Computed values

Measurements on unstrained SrCO3 (Pnma) find a volume of 12.84 Å³/atom (diffraction). SrCO3 in R3m, rhombohedral (+2% axial strain in the [1-100] direction) was studied in HSE12s, where its mean atomic volume equals 13.0 A^3/atom.